First-principles data

At the HSE06 level, GaNaAs [C2/m] (pressurized to 1.5 GPa) shows a calculated smallest valence-to-conduction band gap at the same k-point of 1.079 eV.

According to PBEsol, Zn5Cd2MgO8 [P3m1] has a calculated smallest valence-to-conduction band gap at the same k-point of 0.267 eV.

Experimentally, unstrained Al2O3 (α, R-3c) has a band gap of 8.7 eV (single crystal). According to PBEsol, aluminum(III) oxide (Al2O3) [Cmc2_1] (under biaxial strain of +1% in the (001) plane) has a calculated smallest valence-to-conduction band gap at the same k-point of 4.090 eV.

According to PBEsol, Zn4Cd2S3Se3 [P3m1] ((10-10) plane strained biaxially by +1%, remaining dimensions unchanged) has a calculated smallest valence-to-conduction band gap at the same k-point of 0.570 eV.

At the HSE12s level, hexagonal mercury monoxide shows a calculated smallest valence-to-conduction band gap at the same k-point of 2.839 eV.

According to PBEsol, ZnCd4S4Se [R3m] ((0001) plane strained biaxially by +3.6%, remaining dimensions unchanged) has a calculated smallest valence-to-conduction band gap at the same k-point of 0.813 eV.

According to HSE06, gallium orthoniobate (GaNbO4) [P2_12_12] has a calculated smallest valence-to-conduction band gap at the same k-point of 3.866 eV.

In the lab, unstrained Cu2Sn0.5Si0.5S3 (alloy, Cc) shows a band gap of 1.4 eV. According to evGW@r2SCAN, SnCu4SiS6 [Cm] (under biaxial strain of -3.6% in the (001) plane) has a calculated smallest valence-to-conduction band gap at the same k-point of 1.195 eV.

According to r2SCAN0, BiSc3Se4Te2 [Cm] has a calculated smallest valence-to-conduction band gap at the same k-point of 2.548 eV.

According to DD-RSH-CAM, AgNaO [Cmme] has a calculated smallest valence-to-conduction band gap at the same k-point of 2.994 eV.

At the WC level, AlB4N5 [R3m] (pressurized to 15 GPa) shows a calculated smallest valence-to-conduction band gap at the same k-point of 3.888 eV.

Measurements on unstrained AgAlS2 (chalcopyrite, I-42d) find a band gap of 3.13 eV. According to HSE06, chalcopyrite silver thioaluminate [I-42d] ((110) plane strained biaxially by +2.4%, remaining dimensions unchanged) has a calculated smallest valence-to-conduction band gap at the same k-point of 3.042 eV, a strain energy per atom of 10.88 meV atom⁻¹ and an avg. in-plane stress (+ = tension) of 3.275 GPa.

According to BEEF-vdW, Pt2TiS2Se4 [Cm] (lattice parameters set to ZrPt2S2Se4 values) has a calculated smallest valence-to-conduction band gap at the same k-point of 0.774 eV.

At the HSE06 level, ZrHf3O8 [P2/m] shows a calculated smallest valence-to-conduction band gap at the same k-point of 5.419 eV.

At the r2SCAN+D3(BJ) level, YClBr2 [C2/m] (under biaxial strain of +2.25% in the (001) plane) shows a calculated smallest valence-to-conduction band gap at the same k-point of 4.467 eV.

According to WC, half-Heusler TiCoAs [F-43m] (at 16 GPa) has a calculated smallest valence-to-conduction band gap at the same k-point of 2.244 eV.